Simulation summary

WCl4 (C2/m) / B3LYP / V/N 53.3 Å³ per atom
spinel Co3O4 / vdW-DF2 / V/N 10.2 Å³ per atom; vs experiment: volume = 9.43 Å³/atom (301 K, diffraction)
NiNb2O6 (Pbcn) / BLYP / magnetic moment per atom 0.22 μB per atom
triclinic CuWO4 (P-1) / LAK, Reuss's bound, as under hydrostatic pressure / compression modulus 85 GPa; vs experiment: bulk modulus = 139 GPa (triclinic cuproscheelite, high-pressure powder x-ray diffraction)
Tl6SI4 (P4/mnc) / B3LYP (remark: it relaxed far from the starting structure) / a 10.041 Å / unit cell dimension c 10.283 Å; vs experiment: a = 9.176, c = 9.588 Å (293 K, diffraction)
KAg2PS4 (I-42m) / rev-vdW-DF2 / a 6.630 Å / unit cell dimension c 8.147 Å; vs experiment: a = 6.598, c = 8.155 Å (single crystal, 293 K, single-crystal X-ray diffraction)
farringtonite Mg3(PO4)2 / AM05 / a 5.098 Å / lattice constant b 8.297 Å / unit cell dimension c 8.909 Å / ∠(a, c) 120.62 °; vs experiment: a = 5.077, b = 8.231, c = 8.833 Å (monoclinic alpha phase, powder XRD, on the paper's own axes)
wurtzite MgTe (P63mc) / PBEsol / V/N 33.5 Å³ per atom; vs experiment: volume = 33.00 Å³/atom (diffraction)
orthorhombic CuGeO3 (Pmma) / HSE06+D3 / theoretical lowest direct bandgap 4.02 eV; vs experiment: CuGeO3 (dehydrated dioptase type, R-3): band gap = 3.47 eV (powder, 300 K, UV-VIS reflectance)
Fe3Al2Si4 (Cmcm) / PBE0 / V/N 12.1 Å³ per atom; vs experiment: volume = 12.81 Å³/atom (293 K, diffraction)
rhombohedral CsGeCl3 / AM05 / V/N 33.2 Å³ per atom
half-Heusler HfPdSn / optB86b-vdW / a 6.312 Å; vs experiment: a = 6.299 Å (diffraction)
CsCl-type HfRh / revPBE / a 3.291 Å; vs experiment: a = 3.227 Å (CsCl type, X-ray diffraction)
Na2Be4(B2O5)(BO3)2 (P1) / revTPSS / a 8.882 Å / lattice constant b 12.853 Å / unit cell dimension c 15.323 Å / interaxial angle alpha 89.98 ° / ∠(a, c) 89.97 ° / lattice angle γ 69.71 °
FeB-type ThSi / PET-OMATPES (a learned potential that was trained on r2SCAN), at its own relaxed structure and not DFT's / V/N 24.4 Å³ per atom; vs experiment: volume = 24.08 Å³/atom (diffraction)
monoclinic MoO2 (P21/c) / vdW-DF2 / V/N 11.8 Å³ per atom; vs experiment: volume = 10.96 Å³/atom (diffraction)
Cs2W3O9(TeO3) (P63) / r2SCAN+rVV10 / compression modulus 64 GPa
L21 Ni2HfAl / HSE06+D3 / E_f -0.69 eV atom⁻¹; vs experiment: formation enthalpy = -232.8 kJ/mol, or -0.6032 eV/atom (high-temperature direct synthesis calorimetry)
Zn2MoO4(TeO3) (P21) / PBE+U / theoretical lowest direct bandgap 3.39 eV
rhombohedral SbI3 (R-3) / PBEsol / V/N 41.1 Å³ per atom; vs experiment: volume = 42.20 Å³/atom (diffraction)
NaCl-type CeS / PBE / V/N 23.1 Å³ per atom; vs experiment: volume = 24.11 Å³/atom (diffraction)
PdIn (Pm-3m) / rev-vdW-DF2 / V/N 17.6 Å³ per atom
rock-salt SrS / SCAN / V/N 27.1 Å³ per atom; vs experiment: volume = 27.27 Å³/atom (diffraction)
BaNd2CuO5 (P4/mbm), on the r2SCAN+U structure / HSE06 (remark: on the structure from r²SCAN+U, of the electrons alone, at long wavelengths) / refractive index (RI) 2.11 / n_max − n_min 0.0262